Calculated properties

Q: What does PBE give for Ga1 In1 N12 Sc10 (space group C2/m)?
A: The me* is 0.26 m_0.

Task: estimate the PBE result for Ag6 Cd1 Li5 Sn4 (space group Fmm2).
Answer: crystallographic density Dx 6.968 g/cm3, mean NN distance 2.909 Å, unit-cell edge length a 9.501 Å, b-axis length 12.14 Å, c-axis lattice parameter 10.48 Å and average bond length from Li to its 12 closest atoms 2.982 Å

Task: estimate the LDA result for GeSSe (space group P3m1).
Answer: V/N 20.1 Å^3/atom

Task: estimate the r2SCAN result for a Vac_Hf^{0} center in ordered Hf0.5Ti0.5IrSi2 (space group Pm) (32-atom supercell, referenced to the pure elements).
Answer: E_f 1.17 eV

Experimentally, bulk As2 In3 P1 (alloy, F-43m) has a band gap of 0.7 eV (0 K, transmission edge and photoluminescence).
Task: estimate the HSE06 result for As2 In3 P1(100) (space group I-4m2) (thickness t = 4.3 Å).
Answer: theoretical Eg 2.25 eV

Task: estimate the LDA result for Al2 Ni1(11-20) (space group P-3m1) (thickness t = 11.1 Å) (remark: doubtful).
Answer: N(E) within ~0.2 eV of EF 0.511 states/eV per atom

Task: estimate the PBEsol result for Cr1 Mn1 Te2(11-20) (space group P-3m1) (thickness t = 8.2 Å).
Answer: N(E) within ~0.2 eV of EF 0.603 states/eV per atom, spin polarisation in the vicinity of the Fermi level 0.49 % and maximum site-projected spin moment 3.672 Bohr magnetons

Q: What does PBEsol give for the (11-20) surface of Al2CO (space group P-6m2) (6.9 Å film)?
A: The mean NN distance is 1.925 Å, the slab thickness between the outermost nuclei is 5.573 Å and the smallest interatomic separation is 1.879 Å.